When boron subarsenide [R-3m, No. 166] is calculated with r²SCAN, the magnetic moment is 0.00 μB per atom. We ran DD-r2SCANH with spin-orbit coupling on calcium metaplumbate [Pnma, No. 62] and found that its calculated band gap is 2.17 eV. We ran r2SCAN+U+rVV10 on manganese metagermanate [C2/c, No. 15] and found that its formation energy is -1.99 eV per atom. We ran r²SCAN on KBa7W8O32 [I-4] and found that its bulk modulus is 57 GPa. We ran r2SCAN+rVV10 on Zr4GeC2 [Cmcm, No. 63] and found that its volume is 16.3 Å³ per atom. We ran r2SCAN+rVV10 on In4Se3S2 [C2/m, No. 12] and found that its volume is 28.4 Å³ per atom. We ran r²SCAN on the (001) surface of BaPd2As2 [P4/mmm] and found that its surface energy is 0.62 J/m². When SrLa8Sc7O24 [P-1] is calculated with HSE06 (remark: the magnetic order is undecided), the largest atomic moment is 0.36 μB and the magnetisation is 0.02 T. When the (0 1 0) face of HfTa3C4 [Cmmm, No. 65] is calculated with r²SCAN, the surface energy is 1.73 J/m². When LuCuO2 [R-3m, No. 166] is calculated with HSE06, the formation energy is -2.49 eV per atom. When V72Ge23AsN24 [Fmm2, No. 42] is calculated with r²SCAN, the density is 6.75 g/cm³, the energy above competing phases is 15 meV/atom, the cohesive energy is 5.34 eV/atom and the states at Fermi level is 0.60 per eV per atom. When Cu2CdGeTe2S2 [C2, No. 5] is calculated with HSE06, the calculated band gap is 1.10 eV. We ran r²SCAN on Tm2PdAs [P21/m] and found that its shear modulus is 39 GPa and its Young's modulus is 102 GPa. We ran r²SCAN on the (100) surface of Pd4CdSi2 [P42/mnm] and found that its work function is 4.35 eV. We ran r2SCAN+U, scaled to measurement on CaGa2O(BO3)2 [R32] and found that its energy of Mn²⁺'s emission from r2SCAN+U is 2.16 eV. We ran r2SCAN, from the elastic constants on Ti4AgGaC2 [P-6m2, No. 187] and found that its longitudinal sound speed of a polycrystal is 6.46 km/s, its shear sound speed of a polycrystal is 3.66 km/s and its Debye temperature from the elastic constants is 496 K. We ran r²SCAN on the (3 1 -1) face of Ag16HgCd7Si8S32 [Cm, No. 8] (remark: perhaps lowered by a distortion) and found that its surface energy is 0.47 J/m². We ran r2SCAN, against HSE06's band edges on Cr on P's site in BeP2 [C2/c] and found that its defect's acceptor level, above the valence-band top is 1.45 eV. We ran r²SCAN on Mn6Co5Ga [Cmmm] and found that its volume is 12.3 Å³ per atom. When Cu2AlBS4 [I-4, No. 82] is calculated with the study of doping limits (r2SCAN, against HSE06's band edges), the n-type doping limit below the conduction-band bottom is 1.54 eV, the p-type doping limit above the valence-band top is -0.24 eV and the higher doping limit is 1.54 eV. We ran r2SCAN+rVV10 on a neutral Ag vacancy (VAg) in RaAg2GeS4 [I-42m, No. 121] (Ag-rich growth conditions) and found that its formation energy is 0.37 eV. When LiMg2IO6 [R3, No. 146] is calculated with a hybrid's calculation of manganese's light (HSE06 ΔSCF on r2SCAN+U's structure, scaled to measurement), the energy of Mn²⁺'s emission is 1.654 eV. We ran G0W0 with spin-orbit coupling on GaAlAsP [R3m] and found that its calculated band gap is 2.09 eV. We ran r2SCAN+rVV10 on Pd5Te6 [C2/m] and found that its density is 8.43 g/cm³, its energy above competing phases is 80 meV/atom, its cohesive energy is 3.67 eV/atom and its states at Fermi level is 0.63 per eV per atom.